{"formula": "indium monosulfide", "sg": "R3m", "case": "biaxially strained by -3.6% in the (0001) plane, cell otherwise fixed", "xc": "HSEsol", "computed energy gap [eV]": 2.13, "measured": "unstrained InS (orthorhombic, Pnnm): band gap 2.07 eV (4.2 K)"}
{"formula": "VMoS4", "sg": "Pm", "xc": "HISS+SOC", "computed energy gap [eV]": 0.00}
{"formula": "ZrTiZn2Cu2In2", "sg": "P-4m2", "xc": "HSE06", "computed energy gap [eV]": 0.00}
{"formula": "CaCu2Se2", "sg": "P-3m1", "xc": "MS2", "computed energy gap [eV]": 0.86}
{"formula": "ZnCd2S3", "sg": "Cmc21", "xc": "DD-r²SCANH", "computed energy gap [eV]": 3.08}
{"formula": "LiSbO2", "sg": "C2/c", "xc": "PBEsol", "computed energy gap [eV]": 1.95}
{"formula": "BaAg2MoS4", "sg": "I222", "xc": "r²SCAN", "remark": "not the ground state", "computed energy gap [eV]": 0.47}
{"formula": "CrAsS4", "sg": "C2/m", "xc": "rev-vdW-DF2", "computed energy gap [eV]": 0.00}
{"formula": "2H-WSe2", "sg": "P63/mmc", "case": "-3% uniaxial strain along [0001], other dimensions held", "xc": "DD-RSH-CAM", "computed energy gap [eV]": 1.27, "measured": "unstrained WSe2 (P63/mmc): band gap 1.25 eV (an indirect gap, at an unstated temperature)"}
{"formula": "CsKCdO2", "sg": "C2/m", "xc": "r²SCAN+D3(BJ)-ATM", "computed energy gap [eV]": 1.21}
{"formula": "CaMgIn", "sg": "P4/nmm", "case": "under 4 GPa", "xc": "HSE06", "computed energy gap [eV]": 0.00}
{"formula": "La2NbAsO8", "sg": "I-4m2", "case": "(100)-plane biaxial strain: +2%", "xc": "GW (G0W0@HSE06)", "computed energy gap [eV]": 6.90}
{"formula": "Y2Ge2O7", "sg": "C2/m", "xc": "M05", "computed energy gap [eV]": 7.09}
{"formula": "NbCo2Cu", "sg": "Fm-3m", "xc": "HSE06", "computed energy gap [eV]": 0.00}
{"formula": "beta-cristobalite aluminium phosphate", "sg": "F-43m", "xc": "HSE06", "computed energy gap [eV]": 7.13, "measured": "AlPO4 (phase not stated): optical gap 8.1 eV"}
{"formula": "TiGe", "sg": "P63/mmc", "xc": "HISS", "computed energy gap [eV]": 0.00}